First-principles data

CoPtSe4 (C2/m) was studied in r²SCAN+rVV10, where its volume equals 19.1 Å³/atom.
SnPtS4 (P-4m2) was studied in r2SCAN, where its volume equals 22.1 Å³/atom.
Within r2SCAN, CaSc2FeSe6 (R-3, no. 148) (remark: doubtful) is found to have a largest spin moment on one atom of 3.640 μB.
Within optB88-vdW, Ir7Pt (Fmm2, no. 42) is found to have a density of states within about 0.2 eV of the Fermi level of 1.280 states/eV per atom.
LiBa2O6Br (Fm-3m, no. 225) was studied in MACE-MPA-0 (machine-learned potential), where its lowest optical phonon at the zone centre (negative if imaginary) equals 125.0 cm⁻¹.
Within AM05, CsRb2MnO4 (I-42m, no. 121) is found to have a net moment of 0.25 μB/atom.
Within PBEsol+D3(BJ), simple cubic Bi (Pm-3m) is found to have a volume of 32.1 Å³/atom. Experiment gives Bi (R-3m) a volume of 34.99 Å³/atom (4 K, diffraction).
Within HSE06, Sr2Au3Ag4 (Fmmm, no. 69) (-0.75% uniaxial strain parallel to [001]) is found to have a calculated band gap of 0.00 eV.
Within PBEsol, Fe4SiGe3 (Cm, no. 8) (magnetic ordering: ferromagnetic) is found to have a lattice constant a of 11.44 Å, a lattice constant b of 3.848 Å, a lattice constant c of 4.783 Å, a density of 7.618 g/cm³, a mean distance to the nearest neighbour of 2.368 Å and a β of the conventional cell of 103.7 °.
Within HISS, C10H6Ga2F4N4 (C2/m, no. 12) (-1.5% uniaxial strain parallel to [001]) is found to have a calculated band gap of 5.38 eV.
YSi3 (Pm-3m) was studied in GAM, where its energy of formation equals -0.45 eV/atom.
Within OFR2, V3PbC (Cmcm, no. 63) (P = 8 GPa) is found to have a volume of 13.4 Å³/atom.
Within r2SCAN, Zr2Ru3PtSi2Ge (Amm2, no. 38) is found to have a volume of 15.4 Å³/atom.
Ti5Al2C3 MAX phase ((11-20) in-plane biaxial strain of +2%) was studied in r²SCAN+rVV10, where its calculated band gap equals 0.00 eV.
MnNb2O6 (P42/mnm) was studied in CHGNet 0.3.0 (machine-learned potential), where its volume equals 12.3 Å³/atom. In experiments on MnNb2O6 (Pbcn), the volume is 11.73 Å³/atom (diffraction).
Within sX-LDA, AuCuBi2O2Se2 (P-4m2) is found to have a calculated smallest direct gap of 1.123 eV.
Within r²SCANh, MgPbSnTe3 (P3m1, no. 156) (+3% uniaxial strain parallel to [0001]) is found to have a calculated band gap of 0.39 eV.
Within HSE06, NaAs3O4I2 (Amm2, no. 38) (P = 8 GPa) is found to have a mean electron mass of 0.35 m_e.
Within PBEsol, HfMnAu6 (C2/m, no. 12) is found to have a volume of 17.0 Å³/atom.
Within r²SCAN+D3(BJ)+SOC, Ta5NbC3 (P31m, no. 157) is found to have an energy of formation of -0.73 eV/atom.
La2AsN (P4/mmm, no. 123) (+1.2% uniaxial strain parallel to [110]) was studied in SevenNet-0 (machine-learned potential), where its energy relative to the unstrained cell equals 1.439 meV/atom and its uniaxial stress, positive in tension equals 1.542 GPa.
Within r2SCAN, Mg2Hf2Zr (I4/mmm, no. 139) is found to have a density of 7.405 g/cm³, a mean distance to the nearest neighbour of 3.138 Å, a lattice constant a of 3.159 Å, a lattice constant c of 22.33 Å and a mean distance from the Zr site to its 12 nearest neighbours of 3.150 Å.
NaMgSbCl6 (P312, no. 149) was studied in MACE-MPA-0+D3(BJ) (machine-learned potential), where its bulk modulus equals 24 GPa.
K2AsGeH (P21/m, no. 11) was studied in HSE06, where its calculated smallest direct gap equals 0.992 eV.
TlGeSbBr6 (P312) was studied in r2SCAN (remark: doubtful), where its mean electron mass equals 0.45 m_e.
Ni2SiSe4 (Fd-3m) was studied in r2SCAN, where its density of states within about 0.4 eV of the Fermi level equals 0.635 states/eV per atom.
BaZrPd2Sb2 (P-3m1, no. 164) ((0001) in-plane biaxial strain of -3%) was studied in LDA, where its density of states within about 0.2 eV of the Fermi level equals 0.505 states/eV per atom.
RhCo3Ni2 (Amm2) (+2.4% biaxial strain in the (001) plane) was studied in PBEsol, where its net moment equals 1.23 μB/atom.
C3H6O (P21/c, no. 14) (P = 6 GPa) was studied in MACE-MPA-0+D3(BJ) (machine-learned potential), where its volume equals 7.4 Å³/atom. Experiment gives C3H6O (P21/c) at ambient pressure a volume of 8.99 Å³/atom (240 K, diffraction).
Within SevenNet-l3i5 (machine-learned potential), Ce2Co2PbGeH2 (P4mm) is found to have an energy of formation of -0.43 eV/atom.
K3ClBr2 (P-3m1, no. 164) was studied in PBEsol, where its elastic constant C33 equals 23.64 GPa, its elastic constant C44 equals 12.95 GPa, its Poisson's ratio (Hill average) equals 0.274, its longitudinal speed of sound in a polycrystal equals 3.288 km/s, its transverse speed of sound in a polycrystal equals 1.836 km/s and its elastic Debye temperature equals 188.8 K.
Within r²SCAN+rVV10, RbAgC2 (P42/mmc, no. 131) (remark: doubtful: it relaxed to a cell whose proportions differ from the given one's by over 8%) is found to have a hole mass (harmonic mean over directions) of 2.125 m_e.